Calculated properties

With r²SCAN0, we obtain for Tl₂SrPb₂Se₄ (#12) (with the lattice vectors of Cs₂SrPb₂Se₄) a calculated smallest valence-to-conduction band gap at the same k-point of 2.827 eV. Calculations on Y2Se2Te (Immm) with HSE06 yield a calculated smallest valence-to-conduction band gap at the same k-point of 2.621 eV. Calculations on RbMgH₂F (#123) (ε_[110] = +1.5%, uniaxial) with r²SCAN yield a calculated smallest valence-to-conduction band gap at the same k-point of 4.394 eV. With GW (G₀W₀@HSE06), we obtain for ordered RbBr₀.₇₅I₀.₂₅ (#65) a calculated smallest valence-to-conduction band gap at the same k-point of 6.629 eV. Calculations on CdAlSiN₃ (#4) (-3% (100) biaxial strain) with HSE06 yield a calculated smallest valence-to-conduction band gap at the same k-point of 4.287 eV, a total energy per atom referenced to zero strain of 24.74 meV atom⁻¹ and an average of the two in-plane principal stresses (tension taken as positive) of -11.74 GPa. With HSE06, we obtain for ordered WSe₁.₂₅Te₀.₇₅ (#156) (ε_[11̄00] = +2%, uniaxial) a calculated smallest valence-to-conduction band gap at the same k-point of 0.729 eV. With DD-RSH-CAM+SOC, we obtain for YTaO₄ (#13) (with the lattice vectors of LaTaO₄) a calculated smallest valence-to-conduction band gap at the same k-point of 7.246 eV. Measurements on unstrained YTaO4 (C2/c) find an optical gap of 5.0 eV (single crystal, absorption edge from Tauc plots of polarized transmittance). Calculations on Sr₂Sc₂O₅ (#12) (under 5 GPa) with mTASK yield a calculated smallest valence-to-conduction band gap at the same k-point of 5.299 eV.